Computed values

HfZrVTe6 in P3m1 by PBE+D3(BJ) → DOS within ~0.2 eV of E_F 0.490 states/eV per atom, spin polarization P close to the Fermi level 42.18 %, maximum spin magnetic moment on a single atom 1.401 μB
Mn3CoCu2Al6 in P4/mmm, at 20 GPa by PBEsol → net spin moment 0.41 Bohr magnetons per atom
Mg5S3SeTe in R3m by PBEsol → directional harmonic mean hole mass ⟨1/m_h*⟩⁻¹ 0.447 m0
Bi2O2Se in R-3m by optB88-vdW → formation energy per atom -0.90 eV atom⁻¹; vs observed: Bi2O2Se (I4/mmm): formation enthalpy -438 kJ/mol, or -0.907 eV per atom (give or take 0.035, at 298 K, from decomposition pressures)
α-quartz-type iron(III) phosphate in P3_121, -0.5% biaxial strain in the (11-20) plane by PBE0 (remark: not the ground state) → maximum spin magnetic moment on a single atom 4.205 μB; vs observed: FePO4 (Pnma): ordered moment 4.15 μB (for Fe, at 2 K, by neutron diffraction, on a powder)
Sc2MgCdAl2O8 in Pm by PBEsol → CBM effective mass 0.46 m0
Hf3TiN4 in Pmm2, -2.25% uniaxial strain along [001], other dimensions held by r2SCAN (remark: doubtful) → DOS within ~0.2 eV of E_F 0.281 states/eV per atom
gallium(III) nitride, two-dimensional (2D) nanosheet by PBEsol → mean in-plane stiffness (2D Young's modulus) 107.2 N/m